HSE06 predicts that Ca(SCN)₂·4H₂O (P3₂21) has a computed minimum direct band gap of 5.66 eV and a computed fundamental gap including spin–orbit effects of 5.66 eV.

r²SCAN gives Ca₃PtAu₂ (Cmmm) a hyperbolic spectral bandwidth Δ(ħω) of 0.00 eV and an absorptive part ε_2 of the interband dielectric function averaged from 800 to 2500 nm of 6.3.

r2SCAN+rVV10 predicts that MgTe (Cmcm) has a hole density-of-states effective mass of 1.5 mₑ, an effective DOS N_v (T = 300 K) of 4.6e+19 cm^-3 and a VB1–VB2 splitting of 0.31 eV.

r²SCAN predicts that La₂AgSn₂ (P4/mbm) has a principal component of the electric field gradient at the tin site of -20.1 ×10²¹ V/m² and a (V_xx − V_yy)/V_zz at the Sn site of 0.12.

r2SCAN+rVV10 predicts that C₁₂H₈P₈ (P-1) has an occupation n_2p per C atom of 3.1, an occupied C 2p band centre relative to the VBM of -5.43 eV, an occupation n_1s per H atom of 0.7, an occupied H 1s band centre relative to the VBM of -6.10 eV, an occupation n_3p per P atom of 3.3 and an occupied P 3p band centre relative to the VBM of -3.12 eV.

r2SCAN+rVV10 gives Ac₂GeI₂ (P-3m1) a principal component of the electric field gradient at the actinium site of 2.72 ×10²¹ V/m², a (V_xx − V_yy)/V_zz at the Ac site of 0.00, a principal component of the electric field gradient at the germanium site of 0.56 ×10²¹ V/m², a (V_xx − V_yy)/V_zz at the Ge site of 0.00, an abs(C_Q) for Ge of 2.63 MHz and a max. NQR freq. (Ge) of 0.439 MHz.

r²SCAN gives VPd3Pt2 (Cmmm) a C_abs/V of a small sphere in water (400–700 nm) of 10 μm²/μm³ and a C_abs/V of a small sphere in water (700–1350 nm) of 3.0 μm²/μm³.

r2SCAN+rVV10 gives Ca6PN2I3 (C2/m) a principal component of the electric field gradient at the phosphorus site of 1.23 ×10²¹ V/m², a (V_xx − V_yy)/V_zz at the P site of 0.07, a principal component of the electric field gradient at the nitrogen site of 0.92 ×10²¹ V/m², a (V_xx − V_yy)/V_zz at the N site of 0.06, an abs(C_Q) for N of 0.457 MHz and a max. NQR freq. (N) of 0.350 MHz.

r²SCAN predicts that LaYMg₂Ni₈ (R3m) has a density of states at the Fermi level of 0.58 per eV per atom.

r²SCAN gives Mg₂TiCo₅B₂ (P4/mbm) a lightness in the CIE L*a*b* color space of 78, a CIELAB red-green coordinate a* of -2, a b* of 6 and a CIELAB chroma of 6.

Measurements on PdSn4 (orthorhombic Ccca, Ccce) find a Debye temperature of 206 K (single crystal, calorimetric, low-temperature specific heat). r²SCAN predicts that PdSn4 (P4/nbm) (remark: metallic, and in good metals electrons carry most of the heat) has a bulk/shear modulus ratio of 3.00, a longitudinal wave velocity of 3.36 km/s, a shear-wave speed c_s of 1.61 km/s, a v_m of 1.81 km/s, a T_D of 186 K and a lower limit of lattice thermal conductivity of 0.44 W/(m K).

r²SCAN gives SrMgSi (P4/nmm) a shear elastic modulus of 34.3 GPa, a modulus of elasticity in tension of 82.2 GPa, a lateral contraction ratio ν of 0.20, a calculated density of 3.00 g/cm^3, a bulk modulus of 45.3 GPa and an A^U of 0.25.

r²SCAN predicts that V₂Au₃ (P4/nmm) has a ρλ figure of merit along the worst transport axis of 416 ×10⁻¹⁶ Ω m².

r²SCAN predicts that Rb₂Zn₃ScF₁₂ (R-3m) has a lightness in the CIE L*a*b* color space of 20, a CIELAB red-green coordinate a* of 2, a b* of 9 and a CIELAB chroma of 9.

r²SCAN gives Li4YPu3S8 (R-3m) a ΔH_f of -1.96 eV atom⁻¹.

r²SCAN gives Ba₆PtAg₂ (P2₁/c) a bulk elastic modulus of 14 GPa.

r2SCAN+rVV10 gives Tl₃RhPa₂Se₆ (C2/m) an occupation n_5f per Pa atom of 1.7, an occupied Pa 5f band center relative to the Fermi level of -1.63 eV, an occupation n_4p per Se atom of 4.3 and an occupied Se 4p band center relative to the Fermi level of -3.44 eV.

r²SCAN predicts that YFe₂Al₂C (P4/mmm) has an occupation n_4d per Y atom of 2.3, an occupied Y 4d band center relative to the Fermi level of -2.40 eV, an occupation n_3d per Fe atom of 6.8, an occupied Fe 3d band center relative to the Fermi level of -2.74 eV, an occupation n_3p per Al atom of 2.2 and an occupied Al 3p band center relative to the Fermi level of -3.18 eV.

r2SCAN+rVV10 predicts that Rb5Nb2S4Cl9 (Immm) has a mean atoms-in-molecules (AIM) basin volume for Rb of 27.4 Å³, a mean atoms-in-molecules (AIM) basin volume for Nb of 11.7 Å³, a mean atoms-in-molecules (AIM) basin volume for S of 23.6 Å³ and a mean atoms-in-molecules (AIM) basin volume for Cl of 31.7 Å³.

r²SCAN predicts that Y₃Mg₃CuAuZn (P-6) has a shear elastic modulus of 29.0 GPa, a modulus of elasticity in tension of 75.9 GPa, a lateral contraction ratio ν of 0.31, a calculated density of 5.52 g/cm^3, a bulk modulus of 65.7 GPa and an A^U of 1.2.

r²SCAN predicts that Y3Rh4B4C3 (I4/mmm) has a bulk elastic modulus of 192 GPa.

HSE06 predicts that InSn₂Se₄ (I-42d) has a computed fundamental gap including spin–orbit effects of 0.00 eV.

r²SCAN predicts that V2CoRh3 (Cmmm) has a reflectance at 450 nm of 68 %, a reflectance at 550 nm of 68 %, a reflectance at 633 nm of 68 % and a reflectance at 650 nm of 68 %.

r²SCAN gives ZrRhZn (Cmcm) an ε′(633 nm) of -0.34 and an imaginary part of the dielectric function at 633 nm of 15.

r²SCAN gives ordered Ba₀.₂₅Ca₀.₇₅Mg (P4/mmm) a reflectance at 450 nm of 56 %, a reflectance at 550 nm of 57 %, a reflectance at 633 nm of 57 % and a reflectance at 650 nm of 57 %.

r²SCAN gives YPtAs (P63/mmc) a C_abs/V of a small sphere in water (400–700 nm) of 15 μm²/μm³ and a C_abs/V of a small sphere in water (700–1350 nm) of 6.0 μm²/μm³.

r²SCAN predicts that Cu₂NpRuO₈ (Cmmm) has a ΔH_f of -1.53 eV atom⁻¹.

HSE06 gives Cs₂CoF₄ (I4/mmm) a computed minimum direct band gap of 5.09 eV.

r2SCAN+rVV10 predicts that AlTeSe₄ (P2/m) has an absorptive part ε_2 of the interband dielectric function averaged from 800 to 2500 nm of 4.3.

r2SCAN+rVV10 shifted to the HSE06 gap predicts that C₅H₆N₄O (P2₁) has a photon energy hν at the 1 per micron onset of direct absorption of 3.26 eV, a computed absorption onset relative to the band gap of 0.09 eV, a photon energy hν at the 10 per micron onset of direct absorption of 3.30 eV, an α at 589 nm (direct transitions only) of 0.00 per μm and a theoretical maximum power conversion efficiency of a 0.5 μm thick solar cell from direct absorption of 2.1 %.

r²SCAN gives YCo₃ (Cmcm) a plasma frequency ω_p of 2.56 eV, an RMS Fermi velocity of 2.46 ×10⁵ m/s, an interconnect figure of merit ρλ of 22.9 ×10⁻¹⁶ Ω m², a min. plasma freq. of 2.13 eV, a maximum plasma frequency of 2.85 eV and a ρ × λ (best axis) of 19.8 ×10⁻¹⁶ Ω m².

r²SCAN predicts that Mg2PdIn (P4/mmm) has an interband part of Im ε(ω) at a photon energy of 0.5 eV of 68, an interband part of Im ε(ω) at a photon energy of 0.75 eV of 46, an interband part of Im ε(ω) at a photon energy of 1 eV of 41, an interband part of Im ε(ω) at a photon energy of 1.25 eV of 45, an interband part of Im ε(ω) at a photon energy of 1.5 eV of 38 and an interband part of Im ε(ω) at a photon energy of 2 eV of 13.